Computed values

PBEsol predicts that In3AlN4 in #6 has a m_e* of 0.07 m_e. PW91 predicts that LiAgCl2 in R-3m (remark: doubtful) has a hole eff. mass (directional harmonic avg.) of 2.046 m_e. Tersoff (force field) gives Ge7Si3 in #160 a V/N of 21.8 Å³ per atom. SevenNet-l3i5 (machine-learned potential) predicts that Sc2InGaS6 in Cm has a V/N of 22.3 Å³ per atom. PBEsol predicts that Ge4SnSiN8 in #160 ((0001)-plane biaxial strain: -0.5%) has a m_e* of 0.40 m_e. PBE0 predicts that BaCuSF in #129 has a calculated E_g of 3.42 eV. When BaCuSF (P4/nmm) is measured, the band gap is 3.2 eV (optical measurement). SevenNet-l3i5 (machine-learned potential) predicts that CdMnSeTe in #8 has a bulk modulus K of 41 GPa. PBEsol gives LiMgZnMn3O8 in R3m an a-axis lattice constant of 5.717 angstrom, a c lattice constant of 14.49 angstrom, a mass per unit volume of 4.729 g/cm3, a mean nearest-neighbor separation of 1.915 angstrom, a min. Mg–1NN distance of 2.027 angstrom and a largest Mg–ligand distance in the first coordination shell of 2.036 angstrom. SevenNet-l3i5 (machine-learned potential) gives InAgO in #67 (remark: doubtful: it relaxed to a cell whose proportions differ from the given one's by over 8%) a bulk modulus K of 48 GPa. PET-OMat-S (machine-learned potential) predicts that HfW2TaSi4 in #6 has a bulk modulus K of 196 GPa. PET-OMAD-S (machine-learned potential) predicts that IrRh in #123 has a lowest Γ-point phonon frequency excluding acoustic modes (imaginary reported as negative) of 177.7 1/cm. PBE predicts that In2Ga5As7 in #1 ((100)-plane biaxial strain: -1.2%) (remark: doubtful: it relaxed to a cell whose proportions differ from the given one's by over 8%) has an energy relative to the unstrained structure of 2.826 meV/atom and a direction-averaged in-plane stress σ_ip (positive for tension) of -1.446 GPa. r2SCAN+D3(BJ) gives CsRbGe2Br6 in #6 a m_e* of 0.63 m_e. r2SCAN gives TiSi in Cmmm (-1.5% biaxial strain in the (001) plane) (remark: without LO-TO splitting) a top zone-centre optical mode of 367 1/cm. HSE06 predicts that Sn3SiO8 in #12 has a calculated direct gap E_g,dir of 2.703 eV. LDA predicts that RuNiSi2 in P21 (-0.8% biaxial strain in the (100) plane) (remark: without LO-TO splitting) has a top zone-centre optical mode of 450 1/cm.